Simulation summary

## YMgCu10 intermetallic (R3m, #160)
DFT-r2SCAN results
incompressibility: 121 GPa

## AuOCl (R-3, #148)
G0W0 with spin-orbit coupling results
calculated bandgap energy: 2.67 eV

## Sm2SiO5 (P2_1/c, #14)
DFT-HSE06 results
remark: 4f levels left out
calculated bandgap energy: 6.53 eV

## Hf15WO32 (hafnium tungsten oxide) (P1, #1)
DFT-r2SCAN results
volume per atom: 11.5 Å³ per atom

## Ag2HgGeO4 (Fmm2)
DFT-HSE06 results
calculated minimum vertical gap between the valence and conduction bands: 0.94 eV

## GdIrCu (Imma)
r2SCAN+rVV10 results
calculated bandgap energy: 0.00 eV

## Zr2Ta2C3 (zirconium tantalum carbide) (C2/m, #12), H at an interstitial site (H_i)
DFT-r2SCAN results
binding energy of a single interstitial H atom: 0.43 eV
effective volume of one added hydrogen atom: 0.7 Å^3
net cell magnetic moment change ΔM for one added H atom: 0.00 Bohr magnetons

## Hf3TiN2 (hafnium titanium nitride) (Amm2, #38), (120) slab
DFT-r2SCAN results
surface energy σ: 2.20 J m-2

## LaCu3Ga4O12 (lanthanum copper gallium oxide) (Im-3, #204)
DFT-r2SCAN results
ΔH_f: -1.75 eV per atom

## Zr5O2N4 (C2/m, #12), (131) slab, slab: large
DFT-r2SCAN results
meta-GGA (r2SCAN) adsorption energy for *H: -0.562 eV

## TlYSe2 (R-3m)
r2SCAN+rVV10 results
magnetic moment: 0.00 μB per atom

## V2O5 (vanadium oxide) (Pnma, #62)
DFT-HSE06 results
calculated minimum vertical gap between the valence and conduction bands: 3.78 eV
experiment: V2O5 (Pmmn): smallest direct gap 2.3 eV (powder, diffuse reflectance)

## Mg2Zr intermetallic (C2/m, #12), (001) slab
DFT-r2SCAN results
remark: on (001), next to Mg
r2SCAN activation energy for H2 dissociation from the gas phase: 0.343 eV
r²SCAN co-adsorption energy of adjacent H2 fragments: -1.20 eV
DFT-r2SCAN transition-state energy for bond cleavage in H2: 0.34 eV

## Cu2MgGeSe4 (Pmn2_1, #31)
DFT-HSE06 results
volume per atom: 22.9 Å³ per atom

## V4Fe5Zn intermetallic (P4/mmm, #123)
DFT-r2SCAN results
magnetic moment: 0.00 μB per atom

## ScTa2S6 (scandium tantalum sulfide) (C2/m, #12)
r2SCAN+D4 results
volumetric mass density: 5.28 g/cm3
E_hull (compound itself excluded from the hull): 20 meV per atom
electronic DOS g(E_F): 0.36 per eV per atom